First-principles data

formula; space group; system; theory; remark; result; measured
tetragonal CuNi4Pt3; I4/mmm; at 15 GPa; GGA-PBEsol; -; "DOS near EF (about ±0.2 eV) 1.622 states/eV per atom; spin polarization P close to the Fermi level -26.79 %; highest spin magnetic moment among all atomic sites 0.341 μB"; -
cubic BPt6Ti2; Fm-3m; -; PBEsol+SOC; -; "DOS near EF (about ±0.2 eV) 1.381 states/eV per atom; highest spin magnetic moment among all atomic sites 0.707 μB; maximum absolute local orbital moment 0.050 μB"; -
tetragonal CrO8SiY2; I-4; at 4 GPa; revPBE0; -; "theoretical direct gap Eg,dir 2.881 eV; median optical transition energy E_med 8.641 eV"; -
tetragonal AsCoLa; I4_1md; -; r²SCAN; -; "unit-cell edge length a 4.160 angstrom; c-axis lattice parameter 14.08 angstrom; density ρ 7.434 g cm⁻³; mean NN distance 2.602 angstrom"; -
orthorhombic Ag5In2; Cccm; -; r2SCAN+rVV10; -; ΔEf 0.0 eV atom⁻¹; -
Mo4Rh8Co3Ni; Cm; -; vdW-DF-C09; -; DOS near EF (about ±0.4 eV) 0.882 states/eV per atom; -
tetragonal Al8Ge; I4/mmm; -; PET-MAD-S 1.6 (machine-learned potential); -; "isotropic shear modulus μ (Hill approximation) 24.64 GPa; E_VRH 67.14 GPa; stiffness matrix element C11 116.8 GPa; stiffness matrix element C12 59.73 GPa; stiffness matrix element C13 68.39 GPa; stiffness matrix element C33 105.5 GPa"; -
tetragonal Ag5Ga4; I4/mmm; -; GGA-PBEsol; -; atomic volume 17 Å^3/atom; -
orthorhombic Co5Cu7; Cmmm; -; optB88-vdW; -; net spin moment 0.6 μB/atom; -
orthorhombic iridium diboride; Pmmn; at 10 GPa; PET-OMat-S (machine-learned potential); -; atomic volume 9 Å^3/atom; -
tetragonal Au3CrPd4; I4/mmm; -; PBEsol+DMFT; -; theoretical band gap 0.0 eV; -
Cd3GeS3Te; Amm2; -; HSE06+BSE; -; median optical transition energy E_med 4.086 eV; -
MgZrSe2; P63/mmc; -; r2SCANh; -; atomic volume 20 Å^3/atom; -
C10H16N2O8Pd; P1; at 1.5 GPa; rVV10; -; atomic volume 8 Å^3/atom; C10H16N2O8Pd (P1) at ambient pressure: volume = 8.65 Å³/atom (200 K, diffraction)
orthorhombic Cl3F; Cmc2_1; -; PET-MAD-S 1.6+D3(BJ) (machine-learned potential); -; atomic volume 24 Å^3/atom; -
monoclinic AuCuPd4Sn4; Pm; -; r2SCAN+rVV10; -; ΔEf -0.3 eV atom⁻¹; -
tetragonal Cu2Fe5V; I4/mmm; -; WC; doubtful; theoretical band gap 0.0 eV; -
monoclinic C5FeO5; C2/c; at 6 GPa; LDA; -; theoretical direct gap Eg,dir 3.388 eV; -
tetragonal AuTe2Tl; I-42d; -; PET-MAD-S 1.6 (machine-learned potential); -; atomic volume 35 Å^3/atom; -
tetragonal Ge2Ru2Sr; I4/mmm; -; MS2; -; DOS near EF (about ±0.2 eV) 0.446 states/eV per atom; -
tetragonal NbRu2Ti2V2Zr; P-4m2; -; MS-PBEl; -; "DOS near EF (about ±0.4 eV) 0.816 states/eV per atom; highest spin magnetic moment among all atomic sites 1.827 μB"; -
tetragonal La2O5Se2Ti2; I4/mmm; -; GGA-PBEsol; -; atomic volume 17 Å^3/atom; -
hexagonal lanthanum sesquioxide; -; +4.5% shear strain between [1-100] and [0001]; r²SCAN; -; theoretical direct gap Eg,dir 4.338 eV; La2O3 (C-form, Ia-3): optical gap = 5.6 eV (film, onset of strong absorption, UV absorption edge)
orthorhombic Cl2F3ISi; Cmce; at 0.5 GPa; r2SCAN+D3(BJ); -; atomic volume 22 Å^3/atom; -